Simulation summary

- rhombohedral MgScReN4 in R3: HSE06 theoretical smallest valence-to-conduction band separation at the same k-point 3.43 eV, theoretical band gap in the presence of spin-orbit coupling 3.40 eV
- orthorhombic AgAl3AsPS2 in Pmc21: HSE06 theoretical smallest valence-to-conduction band separation at the same k-point 2.77 eV
- orthorhombic K2Mg2AsP in Pmna: HSE06 theoretical smallest valence-to-conduction band separation at the same k-point 2.21 eV, theoretical band gap in the presence of spin-orbit coupling 2.11 eV, calculated density 2.48 g/cm³, decomposition energy (negative if stable) 1 meV/atom
- orthorhombic Ge2Ta2O7 in Cmc21: HSE06 theoretical smallest valence-to-conduction band separation at the same k-point 3.52 eV
- α-molybdic oxide: HSE06 theoretical smallest valence-to-conduction band separation at the same k-point 4.24 eV; vs measured: MoO3 (orthorhombic alpha-MoO3, Pnma): smallest direct gap 3.2 eV (nanostructure, diffuse reflectance spectroscopy)
- triclinic Hg2SbF6 in P-1: HSE06 theoretical smallest valence-to-conduction band separation at the same k-point 1.06 eV
- PbSc2S4 in Pnma: r²SCAN theoretical smallest valence-to-conduction band separation at the same k-point 2.04 eV
- rhombohedral Ba2PI in R-3m: HSE06 theoretical smallest valence-to-conduction band separation at the same k-point 1.91 eV
- Pt4Sc3InO14 in R-3m: r²SCAN theoretical smallest valence-to-conduction band separation at the same k-point 2.67 eV
- tetragonal Cu2MgSiTe4 in I-42m: HSE06 theoretical smallest valence-to-conduction band separation at the same k-point 1.65 eV
- orthorhombic CsCuAl2Se4 in Ima2: HSEsol theoretical smallest valence-to-conduction band separation at the same k-point 3.52 eV, theoretical band gap in the presence of spin-orbit coupling 3.35 eV, calculated density 3.80 g/cm³, decomposition energy (negative if stable) 30 meV/atom
- trigonal CaSnTeO6 in P312: HSE06 theoretical smallest valence-to-conduction band separation at the same k-point 4.90 eV
- Sn5Ge in P42/n: HSE06 theoretical smallest valence-to-conduction band separation at the same k-point 0.16 eV, theoretical band gap in the presence of spin-orbit coupling 0.00 eV
- Bi2GaTiVO9 in Cm: HSE06 theoretical smallest valence-to-conduction band separation at the same k-point 3.05 eV, theoretical band gap in the presence of spin-orbit coupling 2.71 eV
- rhombohedral W2Sb2O11 in R32: r2SCAN+D4 theoretical smallest valence-to-conduction band separation at the same k-point 3.66 eV
- monoclinic tritin tetraoxide in P21/c: HSE06 theoretical smallest valence-to-conduction band separation at the same k-point 2.76 eV, theoretical band gap in the presence of spin-orbit coupling 2.48 eV; vs measured: Sn3O4 (P21/c): band gap 2.46 eV (powder, nanostructure, UV-vis diffuse reflectance)
- monoclinic Ba5Ta4O14 in C2/m: r²SCAN theoretical smallest valence-to-conduction band separation at the same k-point 0.85 eV
- hexagonal MoTeSe in P-6m2: HSE06 theoretical smallest valence-to-conduction band separation at the same k-point 0.84 eV, theoretical band gap in the presence of spin-orbit coupling 0.64 eV
- rhombohedral BiSb3Te6 in R-3m: HSE06 theoretical smallest valence-to-conduction band separation at the same k-point 0.52 eV; vs measured: BiSb3Te6 (alloy, R-3m): band gap 0.17 eV (FTIR absorption edge)
- monoclinic AlNbO3 in P21: HSE06 theoretical smallest valence-to-conduction band separation at the same k-point 2.66 eV, theoretical band gap in the presence of spin-orbit coupling 2.39 eV
- monoclinic stannic oxide in C2/m: r2SCAN0 theoretical smallest valence-to-conduction band separation at the same k-point 4.51 eV, calculated density 6.85 g/cm³, decomposition energy (negative if stable) 46 meV/atom; vs measured: SnO2 (P42/mnm): band gap 3.5 eV (approximate), density 7 g/cm³ (288 to 298 K)
- Cs2GeO3 in Cmcm: HSE06 theoretical smallest valence-to-conduction band separation at the same k-point 4.65 eV, calculated density 4.73 g/cm³, decomposition energy (negative if stable) 37 meV/atom
- tetragonal Ba2LuBO2N2 in P4/mmm: HSE06 theoretical smallest valence-to-conduction band separation at the same k-point 3.25 eV, theoretical band gap in the presence of spin-orbit coupling 2.88 eV
- tetragonal Ca2LaCd2Ge2O8(AsO4) in I41/acd: HSE06 theoretical smallest valence-to-conduction band separation at the same k-point 3.80 eV